Calculated properties

[rev-vdW-DF2] rhombohedral ordered Sn₀.₂Ge₀.₈S₀.₂Te₀.₈ (R3m), +0.75% biaxial strain in the (11-20) plane (remark: doubtful): harmonic average of the effective mass of holes over crystal directions = 0.213 m₀
[PBEsol] rhombohedral B₂NP (R-3m) (remark: without LO-TO splitting): highest optical phonon frequency at Γ = 776 cm^-1
[MACE-MPA-0 (machine-learned potential)] AlB2P3 (Amm2) (remark: doubtful: it includes the strain energy of another functional's geometry): E_form = 0.12 eV atom⁻¹
[MACE-MPA-0 (machine-learned potential)] orthorhombic PbSnSTe (Pmm2): E_form = -0.38 eV atom⁻¹
[PBEsol] rhombohedral PtGeSTe (R3m): cell volume per atom = 19.6 A^3/atom
[PBEsol] orthorhombic ordered Hf₀.₅Zr₀.₅O₂ (Cmmm): relative energy vs. the R-3m polymorph = 9.01 meV atom⁻¹
[WC] cubic HfCoSi (F-43m): magnetization M = 0.11 μ_B/atom
[PBEsol] tetragonal Pb₂TiNbO₆ (P4/mmm), +3% shear strain between [100] and [001]: mean density of states in a window of roughly ±0.2 eV centred on EF = 0.239 states/eV per atom
[PET-OMat-S (machine-learned potential)] trigonal WNbAlC (P-3m1): E_form = -0.27 eV atom⁻¹
[r2SCAN] hexagonal CsInO₂ (P6₃/mmc), at 8 GPa: electron effective mass = 0.34 m₀
[rSCAN] trigonal TaWS₃Se (P3m1): mean density of states in a window of roughly ±0.2 eV centred on EF = 0.403 states/eV per atom
[PET-OMAD-S (machine-learned potential)] hexagonal InBiS₂ (P-6m2): cell volume per atom = 27.6 A^3/atom
[PBEsol] triclinic Ag₄TeO₅ (P-1), -1% biaxial strain in the (010) plane: cell volume per atom = 13.7 A^3/atom
[MACE-MPA-0 (machine-learned potential)] tetragonal TiNiCuGa (P4mm): Voigt–Reuss–Hill shear modulus = 33.16 GPa, aggregate Young's modulus Y (VRH) = 91.29 GPa, C11 = 134.3 GPa, C12 = 120.6 GPa, C13 = 105.4 GPa, C33 = 181.3 GPa
[PBEsol] rhombohedral ScInO₃ (R3c), at 3 GPa: lattice constant a = 5.387 angstrom, unit-cell edge length c = 14.32 angstrom, density = 5.753 g/cc, mean nearest-neighbor separation = 2.063 angstrom, shortest Sc–neighbor distance in the first coordination shell = 2.050 angstrom, maximum distance from Sc to its first-shell neighbors = 2.181 angstrom
[r²SCAN+D3(BJ)-ATM] B1 ZnO, +0.5% biaxial strain in the (001) plane (remark: without LO-TO splitting): highest optical phonon frequency at Γ = 268 cm^-1; vs lab value: unstrained ZnO (P63mc): highest zone-centre phonon 551.7 cm⁻¹ (single crystal, 10 K, inelastic neutron scattering)